## tetragonal AgI, biaxially strained by -1.5% in the (001) plane
PBE+D3(BJ) results
remark: without LO-TO splitting
highest phonon wavenumber at q = 0 (without LO–TO splitting): 128 cm^-1
experimental value: AgI (P63mc): highest zone-centre phonon 112 cm⁻¹ (nanostructure, Raman scattering)

## VO2, two-dimensional crystal, lattice parameters set to WO2 values
SevenNet-l3i5 (machine-learned potential) results
remark: without LO-TO splitting
highest phonon wavenumber at q = 0 (without LO–TO splitting): 615 cm^-1

## SiGe (Pmma), -1.2% biaxial strain in the (100) plane
DFT-PBEsol results
remark: without LO-TO splitting
highest phonon wavenumber at q = 0 (without LO–TO splitting): 486 cm^-1
experimental value: Si0.5Ge0.5 (diamond-type random alloy, Fd-3m): highest zone-centre phonon 490 cm⁻¹ (film, 300 K, Raman scattering)

## Ir3PdGe4 (Pm)
PET-OMat-S (machine-learned potential) results
remark: without LO-TO splitting
highest phonon wavenumber at q = 0 (without LO–TO splitting): 250 cm^-1

## SnCuAu2 (P21/m)
PET-MAD-S 1.6 (machine-learned potential) results
remark: without LO-TO splitting
highest phonon wavenumber at q = 0 (without LO–TO splitting): 175 cm^-1

## Al2ScLaO6 (I-42m)
DFT-r2SCAN results
remark: without LO-TO splitting
highest phonon wavenumber at q = 0 (without LO–TO splitting): 776 cm^-1

## chalcopyrite GaCuSe2
DFT-PBEsol results
remark: without LO-TO splitting
highest phonon wavenumber at q = 0 (without LO–TO splitting): 243 cm^-1
experimental value: highest zone-centre phonon 273 cm⁻¹ (chalcopyrite, single crystal, E mode, Raman)

## TaNb4P5 (P-6m2)
PET-OMat-S (machine-learned potential) results
remark: without LO-TO splitting
highest phonon wavenumber at q = 0 (without LO–TO splitting): 400 cm^-1

## Co2Cr (I4/mmm)
MEAM (force field) results
remark: without LO-TO splitting
highest phonon wavenumber at q = 0 (without LO–TO splitting): 217 cm^-1

## Al3In2Y3N8 (Cm)
PET-OMAD-S (machine-learned potential) results
remark: without LO-TO splitting
highest phonon wavenumber at q = 0 (without LO–TO splitting): 663 cm^-1

## AlInCdO4 (R3m)
PBEsol+U results
remark: without LO-TO splitting
highest phonon wavenumber at q = 0 (without LO–TO splitting): 667 cm^-1

## quartz (SiO2) (P3221), biaxially strained by -1% in the (0001) plane
BKS (force field) results
remark: without LO-TO splitting
highest phonon wavenumber at q = 0 (without LO–TO splitting): 1229 cm^-1
experimental value: unstrained SiO2 (P3221): highest zone-centre phonon 1157 cm⁻¹ (1.5 K, infrared reflectivity fit)